PtSe, sheet, on the lattice of PtTe by DFT-r2SCAN => min. optical phonon freq. at Γ (imag. as negative) 98.51 cm^-1
chalcopyrite silver selenogallate by PW91 => calculated E_g 0.21 eV [experiment: band gap = 1.83 eV]
orthorhombic Lu1 Mg1 O4 Sc1 [Aem2], at 6 GPa by PBE0 => calculated E_g 6.19 eV
trigonal Cd1 Mg1 S3 Zn1 [P3m1] by PET-OMAD-S+D3(BJ) (machine-learned potential) => min. optical phonon freq. at Γ (imag. as negative) 27.95 cm^-1
monoclinic Co1 Cr3 O6 [Pc] by DFT-r2SCAN => magnetization M 0.30 Bohr magnetons per atom
zinc-blende InP [F-43m], +2% uniaxial strain along [111] by PBE+D3(BJ) => atomic volume 26.1 Å3/atom [experiment: unstrained InP (F-43m): volume = 25.41 Å³/atom (diffraction)]
corundum-type gallium sesquioxide, at 3 GPa by HSE06@PBE => calculated E_g 4.21 eV [experiment: Ga2O3 (α, corundum, R-3c) at ambient pressure: band gap = 5.1 eV]
orthorhombic O9 Sr1 Ta2 V2 [Cmc21] by DFT-r2SCAN => highest spin magnetic moment among all atomic sites 1.910 μB
GeSiCSn [R3m], +1.2% biaxial strain in the (10-10) plane by DFT-PBE => atomic volume 19.3 Å3/atom
Al2PAs [R3m], +3.6% shear strain between [0001] and [1-100] by HSE06@PBE => calculated smallest direct gap 2.760 eV
cubic Laves phase YPt2 by DFT-PBEsol => compression modulus 185 GPa
Hg4SeTe3 [P-4m2] by DFT-r2SCAN => Hill-averaged shear modulus G_H 12.97 GPa, Young's modulus (Voigt–Reuss–Hill average) 35.30 GPa, elastic tensor component C11 64.95 GPa, elastic tensor component C12 25.21 GPa, elastic tensor component C13 37.44 GPa, elastic tensor component C33 51.41 GPa
AlGa3O6 [Cm] by DFT-PBEsol => ΔH_f -2.24 eV atom⁻¹
monoclinic Ga1 In2 N4 Sc1 [Pm], on the lattice of In2GaAlN4 by DFT (LDA) => m_h* (harmonic average over directions) 0.431 m0
In2PSb [P3m1] by DFT-PBE (remark: without LO-TO splitting) => highest phonon wavenumber at q = 0 (without LO–TO splitting) 283 cm^-1
trigonal Al1 Au1 Lu2 Se5 [P3m1], at 0.5 GPa by rev-vdW-DF2 => DOS within ~0.2 eV of E_F 0.161 states/eV per atom
orthorhombic Co3 Ir1 [Pmm2] by revPBE => DOS within ~0.2 eV of E_F 1.082 states/eV per atom, spin polarization near the Fermi level -21.86 %, highest spin magnetic moment among all atomic sites 1.845 μB
matlockite (PbFCl) by WC => calculated smallest direct gap 3.305 eV [experiment: band gap = 5.2 eV (single crystal, reflection spectroscopy)]
tetragonal As2 Ba1 Cu1 Ru1 [I-4m2] by DFT-PBE => DOS within ~0.2 eV of E_F 0.732 states/eV per atom
LaSO [Cmce], -1.5% biaxial strain in the (001) plane by DFT-r2SCAN => calculated E_g 1.92 eV [experiment: unstrained LaSO (Cmce): band gap = 2.56 eV (powder, diffuse reflectance)]
orthorhombic Co1 O4 Sr1 Y1 [Cmmm], Amm2 order with 67% unlike pairs by AM05 (remark: doubtful) => DOS within ~0.4 eV of E_F 0.382 states/eV per atom, spin polarization near the Fermi level -23.88 %
tetragonal As1 B2 Sb1 [P-4m2], +2% biaxial strain in the (001) plane by MACE-MPA-0+D3(BJ) (machine-learned potential) => min. optical phonon freq. at Γ (imag. as negative) 128.5 cm^-1
MgAg4Cd2Sn [R-3m], -1% uniaxial strain along [0001] by DFT-PBE => atomic volume 19.9 Å3/atom
trigonal C1 Ge1 Nb1 Sn1 [P3m1] by MACE-MPA-0 (machine-learned potential) => min. optical phonon freq. at Γ (imag. as negative) -40.29 cm^-1
trigonal Al1 B5 N4 P2 [P3m1] by DFT (LDA) => DOS within ~0.4 eV of E_F 0.119 states/eV per atom
anatase titanium(IV) oxide, +3% biaxial strain in the (001) plane, other dimensions held by GFN1-xTB (tight binding) => ΔE vs. the undeformed cell 18.55 meV/atom, average in-plane normal stress (+ tensile, − compressive) 8.885 GPa
tetragonal Mg1 O2 Pb1 [P4mm], at 3 GPa by DFT-PBEsol => calculated smallest direct gap 2.118 eV
monoclinic As2 Sb2 Se1 Te5 [Pm] by GW (G0W0 from PBE) (remark: doubtful: the k-points may have missed a band edge, or a crossing of bands) => calculated smallest direct gap 0.295 eV
monoclinic Si5 Sn1 [P21/m], +2% biaxial strain in the (001) plane by DFT-PBEsol (remark: doubtful: the gap is so narrow that the bands may be inverted) => effective mass of electrons 0.31 m0
cubic Cu1 Pt7 [Fm-3m], +0.5% uniaxial strain along [110] by DFT-PBEsol => atomic volume 14.7 Å3/atom [experiment: unstrained Cu1 Pt7 (Fm-3m): volume = 14.77 Å³/atom (diffraction)]
tetragonal F6 Rb3 Ti1 [I4/mmm] by DFT-PBEsol => atomic volume 20.0 Å3/atom
trigonal As1 Bi1 Ge2 Te5 [P3m1], P3m1 order with 30% unlike pairs by HSEsol (remark: doubtful: it includes the strain energy of another functional's geometry) => ΔE relative to the P3m1 ordered structure (20% unlike pairs) 0.485 meV/atom